| compound | symmetry | case | theory | remark | result | experiment |
|---|---|---|---|---|---|---|
| Mo (molybdenum) | - | pressure: 1.5 GPa | PBE | - | N(E) within ~0.2 eV of E<sub>F</sub> 0.633 states/eV per atom; ⟨v<sub>F</sub>⟩ 7.852 10⁵ m/s; Drude plasma energy ħω_p averaged over directions 8.599 eV; (ρλ)_avg over directions 6.036 10⁻¹⁶ Ω m² | Mo (Im-3m): product of resistivity and mean free path = 6.2 10⁻¹⁶ Ω m² (film, 295 K, by Fuchs' model, Fuchs-Sondheimer fit of resistivity against thickness); Mo (Im-3m) at ambient pressure: plasma energy = 5.78 eV (from infrared Drude fit, optical) |
| platinum cadmium germanide Pt<sub>3</sub>Cd<sub>3</sub>Ge<sub>2</sub> | Pmm2 | at the lattice parameters of Pt<sub>3</sub>Cd<sub>3</sub>In<sub>2</sub> | PBEsol | doubtful | N(E) within ~0.2 eV of E<sub>F</sub> 0.480 states/eV per atom | - |
| Mg<sub>3</sub>Cu<sub>3</sub>Bi<sub>4</sub> intermetallic | P-43m | - | LDA | - | N(E) within ~0.2 eV of E<sub>F</sub> 0.412 states/eV per atom | - |
| D019 Rh<sub>3</sub>Mo | - | - | r2SCAN | - | N(E) within ~0.2 eV of E<sub>F</sub> 0.814 states/eV per atom | - |